## ordered Si₀.₅Ge₀.₅ (P2₁), 2:2 superlattice
DFT (r2SCAN) results
theoretical band gap: 0.87 eV
experiment: Si0.5Ge0.5 (alloy, amorphous): optical gap = 1.45 eV (film, hydrogenated a-Si,Ge:H, about 50 at.% Ge, glow discharge, Tauc plot)

## ScNbN₂ (R3m)
DFT (LDA) results
remark: doubtful: the gap is so narrow that the bands may be crossed or inverted
theoretical band gap: 0.02 eV

## VCr₂ (Fd3̄m)
DFT (LDA) results
theoretical band gap: 0.00 eV

## NpO₂F₂, isolated sheet, 2L, parallel, top-layer O over bottom-layer F
rev-vdW-DF2 results
remark: doubtful
theoretical band gap: 0.00 eV

## K₂FeRuO₆ (Fm3̄m), 1:1 superlattice
DFT (r2SCAN) results
remark: doubtful
theoretical band gap: 0.00 eV

## TiNbPd₄Al₂ (P6̄m2), 1:1 superlattice
TPSS results
theoretical band gap: 0.00 eV

## Hf₃Sn (Pm3̄n)
DFT (r2SCAN) results
theoretical band gap: 0.00 eV

## BeCu₂SiSe₂S₂ (Pm), 2:2 superlattice
DFT (PBEsol) results
remark: doubtful: the cells may differ in a second way, such as a distortion that only some of them made, so their differences needn't come from the stated change
theoretical band gap: 0.00 eV

## SnSe (P21/m)
rev-vdW-DF2 results
theoretical band gap: 0.26 eV
experiment: SnSe (orthorhombic distorted rocksalt): band gap = 0.9 eV

## IrGe (Pnma)
HISS results
theoretical band gap: 0.00 eV
experiment: band gap = 0 eV (a metal, no gap)

## PbZnSe2, sheet, two layers, turned 180°, Se over Se
DFT (LDA) results
theoretical band gap: 0.00 eV

## Y2Ag2SiGe (P-3m1), 2 + 2 superlattice
hybrid DFT (HSE06) results
theoretical band gap: 0.00 eV

## L12 TiAl₃
HSEsol results
theoretical band gap: 0.00 eV
experiment: TiAl3 (phase not stated): band gap = 0 eV (metallic, no gap)

## 3C-SiC
DD-RSH-CAM results
theoretical band gap: 2.52 eV
experiment: band gap = 2.39 eV (3C)

## Sr2HgSn (P4/mmm)
hybrid DFT (HSE06) results
theoretical band gap: 0.00 eV

## ZnCdTaN₃ (Cm), 2:2 superlattice
SCAN results
theoretical band gap: 1.85 eV